We ran MS2 on a sheet of GaS (gallium(II) sulfide) and found that its ionization potential is 6.5 eV. When CdPd5As (space group #123) (-0.75% [001] uniaxial strain) is calculated with GGA-PBE, the lattice constant a is 4.061 Å, the lattice constant c is 7.034 Å, the density is 10.30 g/cm³, the mean distance to the nearest neighbour is 2.613 Å, the shortest distance from Pd to its first shell of neighbours is 2.510 Å and the longest distance from Pd to its first shell of neighbours is 2.879 Å. Measurements on unstrained CdPd5As (P4/mmm) find a = 3.976, c = 6.987 Å (powder XRD). When TaN (space group P-6m2) (on the lattice of WN) is calculated with GGA-PBEsol, the bulk modulus is 454 GPa. Experimentally, TaN (P-6m2) has a bulk modulus of 351 GPa (powder, in situ high-pressure X-ray diffraction). We ran PET-OMAD-S+D3(BJ) (machine-learned potential) on Sn3SiS4Se4 (space group #164) and found that its lowest optical phonon at the zone centre (negative if imaginary) is 23.88 cm⁻¹. We ran MACE-MPA-0 (machine-learned potential) on Mn2PCl (space group P4mm) (remark: doubtful: it includes the strain energy of another functional's geometry) and found that its formation energy is -0.2 eV/atom. We ran GGA-PBE on MoW2 (space group #139) and found that its density of states within about 0.2 eV of the Fermi level is 0.509 states/eV per atom and its mean Fermi velocity is 7.350 10⁵ m/s. When LaCa3Ge8 (space group #115) is calculated with PET-OMat-S (machine-learned potential), the volume is 24 Å³/atom. When MnTlO2F2 (space group #15) is calculated with r²SCAN, the magnetic moment is 0.7 μB/atom. We ran GGA-PBE on Ta3ZrSi4 (space group #25) and found that its lattice constant a is 3.446 Å, its lattice constant b is 7.883 Å, its lattice constant c is 4.893 Å, its density is 9.325 g/cm³ and its mean distance to the nearest neighbour is 2.659 Å. We ran PBE0 on ordered InSb0.5As0.5 (space group #115) (under 2 GPa) (remark: doubtful: the run may have ended in a false, metastable or unconverged electronic or spin state) and found that its calculated band gap is 0.0 eV. As measured, InSb0.5As0.5 (alloy, zinc blende, F-43m) has a band gap of 0.11 eV (film, 5 K, magneto-infrared transmission). We ran r²SCAN on Ni3Pd2RuSi3 (space group #38) and found that its formation energy is -0.6 eV/atom. When ScCoF5 (space group Cmcm) is calculated with PBE+U, the magnetic moment is 0.0 μB/atom. We ran GGA-PBEsol on perovskite potassium tantalate (ε_biax = -3% in the (001) plane, all other strains zero) (remark: doubtful) and found that its lowest optical phonon at the zone centre (negative if imaginary) is -137.4 cm⁻¹. We ran Tersoff (force field) on ordered Si0.5Ge0.5 (space group #53) (+1.5% [100]/[010] shear strain) (remark: without LO-TO splitting) and found that its highest zone-center phonon is 518 cm-1. In experiments on Si0.5Ge0.5 (diamond-type random alloy, Fd-3m), the highest zone-centre phonon is 490 cm⁻¹ (film, 300 K, Raman scattering). We ran GGA-PBEsol on Nb2Si3C5 (space group #160) (-2% [0001] uniaxial strain) and found that its volume is 12 Å³/atom. We ran GGA-PBE on scheelite-type potassium perruthenate (+4.5% isotropic strain within the (110) plane) and found that its largest spin moment on one atom is 0.468 μB. Experimentally, KRuO4 (I41/a) has an ordered moment of 0.57 μB (for Ru, estimated from a single weak magnetic reflection, at 3.5 K, by neutron diffraction, on a powder). We ran PBE+D3(BJ) on MoWS2Te2 (space group #187) (remark: doubtful) and found that its shear modulus (Hill average) is 28.18 GPa, its Young's modulus (Hill average) is 72.80 GPa, its elastic constant C11 is 136.6 GPa, its elastic constant C12 is 94.61 GPa, its elastic constant C13 is 13.93 GPa and its elastic constant C33 is 71.86 GPa. When SnZnAg2La2 (space group #7) is calculated with r²SCAN, the calculated band gap is 0.0 eV. When Co2Ag2AlAs (space group P3m1) (+3% uniaxial strain along [0001]) is calculated with GGA-PBE (remark: doubtful), the largest spin moment on one atom is 0.000 μB. When Mn4CaO8 (space group #166) is calculated with MS2, the density of states within about 0.4 eV of the Fermi level is 0.191 states/eV per atom, the spin polarisation near the Fermi level is -100 % and the largest spin moment on one atom is 2.301 μB. We ran GGA-PBE on In8SeSTe6 (space group #35) (+3% [001] uniaxial strain) (remark: doubtful: the gap is so narrow that the bands may be crossed or inverted) and found that its calculated smallest direct gap is 0.133 eV. We ran GGA-PBE on Fe2GaAl (space group P4/mmm) and found that its formation energy is -0.2 eV/atom. We ran GGA-PBE on InCuAgAu3 (space group #187) (under 2.5 GPa) and found that its volume is 18 Å³/atom. We ran PET-OMat-S (machine-learned potential) on MnMgC2O6 (space group #148) and found that its volume is 10 Å³/atom.